Computed values

| compound | space group | functional | remark | volume [Å3/atom] | measured |
|---|---|---|---|---|---|
| tetragonal Ta4AlGe (tantalum aluminum germanide) | I422 | r2SCAN+D3(BJ) | - | 16.6 | - |
| monoclinic Ca4Zn2Cd2AsP3 | Pm | HSE06 | - | 23.4 | - |
| CaHgGe | P4/nmm | PET-OMat-S (machine-learned potential) | - | 24.7 | - |
| tetragonal La-Sc-Zn compound La3ScZn4 | P4/mmm | PET-MAD-S 1.6 (machine-learned potential) | - | 24.0 | - |
| Fe2Co | P-3m1 | MEAM (force field) | - | 11.6 | - |
| monoclinic Nb-Ru-Co compound Nb4Ru5Co | C2/m | PBEsol | - | 14.8 | - |
| Cs2CaZn2S4 | C2/m | PBEsol | - | 25.6 | - |
| tetragonal TaNbS4 (tantalum niobium sulfide) | I41md | r2SCAN | - | 20.3 | - |
| Mg2Hg2Zn3CdS8 | Pm | PBEsol | doubtful: it relaxed to a cell whose proportions differ from the given one's by over 8% | 22.2 | - |
| Pt3RhNi2Al6 | I4mm | r2SCAN | - | 13.4 | - |
| monoclinic Hf4ZrS8Te2 | C2/m | rVV10 | - | 25.2 | - |
| hexagonal Cr-Ru compound CrRu2 | P63/mmc | PET-OMat-S (machine-learned potential) | - | 13.2 | - |
| tetragonal V-Rh-Ga compound VRh3Ga2 | P4/mmm | SevenNet-l3i5 (machine-learned potential) | - | 14.1 | - |
| orthorhombic Sc-Cu-Ag compound Sc4Cu5Ag | Amm2 | r2SCAN | - | 16.3 | - |
| orthorhombic scandium(III) telluride | Fddd | r2SCAN | - | 30.4 | volume = 29.41 Å³/atom (298 K, diffraction) |
| orthorhombic Gd-Zn-Al compound GdZn2Al2 | Fmmm | r2SCAN | - | 18.4 | - |
| orthorhombic Ba3Os2RuRh3P6 | F222 | HSEsol | - | 19.3 | - |
| InAu2Sb | R-3m | PBEsol | - | 22.3 | - |
| hexagonal VNbCSn | P-6m2 | r2SCAN+D3(BJ)-ATM | - | 14.5 | - |
| trigonal BaSr2TiAl2O9 | P-3m1 | r2SCAN | - | 11.6 | - |
| tetragonal LaCrCl5F | I4mm | PBEsol | - | 29.3 | - |
| orthorhombic Ag2GeS3 | Imm2 | PET-OMat-S (machine-learned potential) | - | 22.9 | Ag2GeS3 (Cmc21): volume = 22.06 Å³/atom (diffraction) |
| cubic tin disulfide | Fd-3m | r2SCAN | - | 23.6 | - |
| orthorhombic Ir-Ni-Pd compound Ir4Ni2Pd3 | Immm | r2SCAN+rVV10 | - | 13.5 | - |
| tetragonal Zr-Mo-Ga compound Zr4MoGa3 | I4/mcm | r2SCAN+SOC | - | 18.7 | - |
| orthorhombic CsK2Br3 (cesium potassium bromide) | Immm | PET-OMat-S (machine-learned potential) | - | 42.2 | - |
| monoclinic AlGa3Si2O10 | Cm | r2SCAN | - | 9.8 | - |
| Mg3Y3IrPt2 | P-62m | PBEsol | - | 20.6 | - |
| tetragonal disilicon carbide | I-4m2 | Tersoff (force field) | doubtful: it relaxed to a cell whose proportions differ from the given one's by over 8% | 12.7 | - |
| triclinic Zn2Sn2PAs3 | P1 | PET-OMat-S (machine-learned potential) | - | 25.5 | - |
| tetragonal La-Ag-Cu compound La4Ag3Cu | P4/mmm | GAM | - | 29.3 | - |
| tetragonal Mo8C3P | P422 | r2SCAN | - | 12.4 | - |